Calculated properties

1. β-tridymite SiO2 (space group No. 194), at 4 GPa: PBE (remark: doubtful) direction-averaged hole mass m_h (harmonic mean) 1.469 mₑ
2. AgCuCs6O2 (space group No. 187), -1.5% biaxial strain in the (0001) plane, other dimensions held: HSE06 (remark: doubtful: the differences between the cells may be largely numerical noise or rounding) computed E_g^dir 2.321 eV
3. MoWO6 (space group No. 123): PBEsol V/N 13.7 Å³/atom
4. ZnHgCdTe3 (space group No. 156), -2.4% biaxial strain in the (0001) plane: Stillinger-Weber (force field) strain energy 9.943 meV atom⁻¹, mean in-plane stress σ_∥ (positive = tensile) -2.087 GPa
5. Sr2MnS4 (space group I4/mmm), +3.6% biaxial strain in the (001) plane: revTPSS density of states within about 0.2 eV of the Fermi energy 0.493 states/eV per atom, DOS spin polarization near E_F 6.98 %, maximum local spin moment 3.243 μB
6. cubic perovskite SnSrO3: r2SCAN a-axis length 4.067 angstrom, crystal density 6.278 g/cm^3, ⟨d_NN⟩ 2.202 angstrom, shortest Sn nearest-neighbour distance 2.033 angstrom, d_max from Sn to its first coordination shell 2.033 angstrom; vs observed: SnSrO3 (orthorhombic, Pnma): density = 6.56 g/cm³ (powder, X-ray density)
7. NaMgF3 (space group Pnma), +2.25% biaxial strain in the (001) plane: PBEsol0 computed E_g^dir 9.799 eV
8. 4H-SiC (space group No. 186), +3% uniaxial strain along [0001]: PBE lowest optical-branch frequency at the BZ center (negative for an imaginary mode) 189.6 cm-1, direction-averaged optical dielectric constant 7.230, long-wavelength refractive index n_∞ averaged over polarisation directions 2.689, birefringence Δn (n_e − n_o) 0.108; vs observed: SiC (4-layer polytype, P63mc): size of the birefringence = 0.0543 (doped, at 584 nm, interference fringes in a prism); unstrained SiC (4-layer polytype, P63mc): electronic permittivity = 6.78 (along c, fit to measured refractive indices); unstrained SiC (4H, P63mc): refractive index = 2.712
9. CoAgAs2O7 (space group No. 4): PBE+U V/N 14.4 Å³/atom
10. theta-Ni2Si (space group P63/mmc): r2SCAN density of states within about 0.2 eV of the Fermi energy 0.520 states/eV per atom
11. Ba3AsPO8 (space group No. 160), +4.5% uniaxial strain along [0001]: PBE V/N 16.2 Å³/atom
12. AlGaSc2O6 (space group No. 146): LDA computed E_g^dir 4.362 eV
13. Ga3W2 (space group No. 83): PBEsol V/N 15.0 Å³/atom
14. IrTiSr2O6 (space group No. 87): PBEsol V/N 12.0 Å³/atom
15. NiSrBaO3 (space group No. 44): PBEsol V/N 15.2 Å³/atom
16. SnPdNiAu (space group No. 156), +2.4% biaxial strain in the (11-20) plane: PBEsol a-axis length 4.020 angstrom, c-axis lattice parameter 5.256 angstrom, crystal density 11.25 g/cm^3, ⟨d_NN⟩ 2.520 angstrom, shortest Ni nearest-neighbour distance 2.492 angstrom, d_max from Ni to its first coordination shell 2.670 angstrom
17. NiCo2RuSi8 (space group No. 8): PET-OMAD-S (machine-learned potential) V/N 13.2 Å³/atom
18. IrRhO4 (space group No. 65), +1% biaxial strain in the (100) plane: PW91 V/N 11.0 Å³/atom
19. Ge2In2STe4 (space group No. 8): r2SCAN shortest S nearest-neighbour distance 2.558 angstrom, d_max from S to its first coordination shell 3.358 angstrom
20. Co2Nb (space group No. 227): PBE density of states within about 0.2 eV of the Fermi energy 1.489 states/eV per atom
21. Ga2BP3 (space group No. 9): HSE06@PBE computed band gap 1.76 eV
22. Y4P2Se3 (space group P-6m2): PBE V/N 27.0 Å³/atom
23. NbZr2TaO8 (space group No. 115): PBEsol a-axis length 3.561 angstrom, c-axis lattice parameter 10.10 angstrom, crystal density 7.572 g/cm^3, ⟨d_NN⟩ 2.061 angstrom, shortest Zr nearest-neighbour distance 2.064 angstrom, d_max from Zr to its first coordination shell 2.367 angstrom
24. GeSi2N4 (space group No. 11), +1% biaxial strain in the (010) plane, other dimensions held: GFN1-xTB (tight binding) direction-averaged hole mass m_h (harmonic mean) 2.119 mₑ, strain energy 2.955 meV atom⁻¹, mean in-plane stress σ_∥ (positive = tensile) 3.896 GPa
25. L12 ZnPt3, on the lattice of Pt3Ag: PW91 compression modulus 155 GPa
26. TiSiO4 (space group No. 20): rigid-ion Morse (force field) compression modulus 8 GPa
27. CrCl2 (space group No. 34): SevenNet-0 (machine-learned potential) V/N 24.8 Å³/atom; vs observed: CrCl2 (Pnnm): volume = 23.00 Å³/atom (diffraction)
28. TaYO4 (space group No. 109), on the lattice of ScTaO4: r2SCAN computed band gap 3.98 eV; vs observed: unstrained TaYO4 (phase not stated): optical gap = 5.0 eV (luminescence excitation spectrum)
29. Ni3PtSiGe3 (space group No. 6): vdW-DF2 ΔE_f -0.14 eV per atom
30. SrCaO2 (space group R-3m): LDA a-axis length 3.462 angstrom, c-axis lattice parameter 17.02 angstrom, crystal density 4.504 g/cm^3, ⟨d_NN⟩ 2.427 angstrom
31. Ag3Pt (space group No. 221), +0.75% biaxial strain in the (001) plane: PBEsol lowest optical-branch frequency at the BZ center (negative for an imaginary mode) 113.5 cm-1
32. β-TeO3, at 5 GPa: PBE+D3(BJ) lowest optical-branch frequency at the BZ center (negative for an imaginary mode) 164.4 cm-1